{"formula": "KTaO3", "sg": "Pm-3m", "case": "-3% uniaxial strain along [111]", "xc": "PBE", "lattice constant a [Å]": 4.012, "density [g/cm³]": 6.900, "mean distance to the nearest neighbour [Å]": 2.165, "shortest distance from O to its first shell of neighbours [Å]": 2.006, "longest distance from O to its first shell of neighbours [Å]": 2.006, "mean transverse strain [%]": 0.858, "expt.": "unstrained KTaO3 (cubic, Pm-3m): density = 7.015 g/cm³ (single crystal); unstrained KTaO3 (perovskite, Pm-3m): a = 3.989 Å"}
{"formula": "PtPdGeSi", "sg": "Pm", "xc": "r2SCAN", "remark": "doubtful: it includes the strain energy of another functional's geometry", "energy of formation [eV/atom]": -0.5}
{"formula": "ZrTi3S8", "sg": "C222", "case": "-1% biaxial strain in the (001) plane", "xc": "r2SCAN", "volume [Å³/atom]": 21}
{"formula": "fluorite PrO2", "sg": "Fm-3m", "case": "at 12 GPa", "xc": "PBEsol+U", "calculated band gap [eV]": 0.0, "expt.": "PrO2 (fluorite, Fm-3m) at ambient pressure: band gap = 2.0 eV (powder, diffuse reflectance)"}
{"formula": "YSc2AlN4", "sg": "P2/m", "xc": "r2SCAN", "hole mass (harmonic mean over directions) [m_e]": 0.362}
{"formula": "ScTaC2", "sg": "R-3m", "xc": "PBEsol", "density of states within about 0.2 eV of the Fermi level [states/eV per atom]": 0.149}
{"formula": "TiZn", "sg": "R-3m", "xc": "PBE", "density of states within about 0.4 eV of the Fermi level [states/eV per atom]": 0.928, "shear modulus (Hill average) [GPa]": 42.63, "Young's modulus (Hill average) [GPa]": 111.0, "energy relative to the CsCl type structure [meV/atom]": 148.6, "Poisson's ratio (Hill average)": 0.302, "longitudinal speed of sound in a polycrystal [km/s]": 5.057}
{"formula": "matlockite-type BaFCl", "sg": "P4/nmm", "case": "at 1 GPa", "xc": "PET-OMat-S (machine-learned potential)", "volume [Å³/atom]": 24, "expt.": "BaFCl (P4/nmm) at ambient pressure: volume = 23.25 Å³/atom (diffraction)"}
{"formula": "anatase TiO2", "sg": "I41/amd", "case": "-1% biaxial strain in the (001) plane", "xc": "PBEsol", "calculated smallest direct gap [eV]": 2.486, "expt.": "unstrained TiO2 (anatase, I41/amd): smallest direct gap = 3.98 eV (experiment quoted from earlier work)"}
{"formula": "Mg4SeTe3", "sg": "P3m1", "xc": "LDA", "mean electronic relative permittivity": 5.471}
{"formula": "MnRh3B2C2", "sg": "P-6m2", "xc": "PW91", "density of states within about 0.2 eV of the Fermi level [states/eV per atom]": 0.293}
{"formula": "TiMoCu2", "sg": "P4mm", "xc": "r2SCAN", "remark": "doubtful: it includes the strain energy of another functional's geometry", "energy of formation [eV/atom]": 0.1}
{"formula": "Ta6WGe7", "sg": "C2/m", "xc": "PBEsol", "volume [Å³/atom]": 17}
{"formula": "HfVSe4", "sg": "Cmmm", "xc": "PBEsol", "volume [Å³/atom]": 23}
{"formula": "anti-Ruddlesden-Popper Sr4Sb2O", "xc": "PBE+D3", "calculated smallest direct gap [eV]": 1.089}
{"formula": "LuZn3PAs2", "sg": "P-6m2", "xc": "LDA", "lattice constant a [Å]": 4.324, "lattice constant c [Å]": 10.21, "density [g/cm³]": 5.540, "mean distance to the nearest neighbour [Å]": 2.354, "shortest distance from Lu to its first shell of neighbours [Å]": 2.497, "longest distance from Lu to its first shell of neighbours [Å]": 2.497}
{"formula": "CdPbO2", "case": "2D sheet, -1% biaxial strain in its plane", "xc": "MS2", "hole mass (harmonic mean over directions) [m_e]": 0.588}
{"formula": "BeHg2S2Se", "sg": "P3m1", "xc": "PBEsol", "volume [Å³/atom]": 22}
{"formula": "CdHgTe2", "sg": "Pmc2_1", "case": "+3.6% uniaxial strain along [100]", "xc": "r2SCAN", "volume [Å³/atom]": 36}
{"formula": "α-GaN", "case": "+1.5% biaxial strain in the (11-20) plane", "xc": "PBEsol", "remark": "without LO-TO splitting", "top optical phonon [cm-1]": 658, "expt.": "unstrained GaN (P63mc): highest zone-centre phonon = 692 cm⁻¹ (300 K, inelastic x-ray scattering)"}
{"formula": "Nb3Cl8", "case": "2D sheet", "xc": "LDA", "remark": "doubtful: the average over energy may be far from the value at the Fermi level itself, and can even change the other way", "density of states within about 0.2 eV of the Fermi level [states/eV per atom]": 0.477}
{"formula": "NaCl-type GdS", "xc": "MACE-MPA-0 (machine-learned potential)", "remark": "not the ground state", "volume [Å³/atom]": 22}
{"formula": "IrMoO4", "sg": "Cmmm", "case": "at 10 GPa", "xc": "PBE", "remark": "not the ground state", "density of states at the Fermi level [states/eV per atom]": 0.356, "spin polarisation near the Fermi level [%]": 23.21, "largest spin moment on one atom [μB]": 0.565}
{"formula": "SnSi5Ge6", "sg": "Cm", "case": "+2.4% uniaxial strain along [100], other dimensions held", "xc": "GFN1-xTB (tight binding)", "remark": "doubtful: the gap is so narrow that the bands may be inverted", "hole mass (harmonic mean over directions) [m_e]": 0.158}
{"formula": "CuS", "sg": "Fm-3m", "xc": "SCAN", "remark": "doubtful: it includes the strain energy of another functional's geometry", "energy relative to the P42/mmc structure [meV/atom]": 42.92}
{"formula": "FeTaP2Cl2", "sg": "P-6m2", "xc": "PBE", "density of states within about 0.2 eV of the Fermi level [states/eV per atom]": 0.423, "spin polarisation near the Fermi level [%]": 15.68, "largest spin moment on one atom [μB]": 0.726}
{"formula": "Pt5PdGe2Si", "sg": "Amm2", "case": "at 3 GPa", "xc": "r2SCAN+rVV10", "density of states within about 0.2 eV of the Fermi level [states/eV per atom]": 0.209}
{"formula": "SrPbCuO3", "sg": "Imm2", "xc": "PBEsol", "longest distance from Sr to its first shell of neighbours [Å]": 2.637}
{"formula": "K3ClI2", "sg": "P-3m1", "case": "+1.2% biaxial strain in the (11-20) plane", "xc": "PBE0", "calculated smallest direct gap [eV]": 5.422}
{"formula": "rock-salt RbBr", "sg": "Fm-3m", "case": "at 2 GPa", "xc": "MACE-MPA-0+D3(BJ) (machine-learned potential)", "volume [Å³/atom]": 36, "expt.": "RbBr (Fm-3m) at ambient pressure: volume = 40.65 Å³/atom (diffraction)"}
{"formula": "zinc-blende InP", "sg": "F-43m", "xc": "GFN1-xTB (tight binding)", "bulk modulus [GPa]": 68, "expt.": "bulk modulus = 71 GPa (cubic)"}
{"formula": "MoSiC2", "sg": "P6_3mc", "xc": "rVV10", "density of states within about 0.2 eV of the Fermi level [states/eV per atom]": 0.442}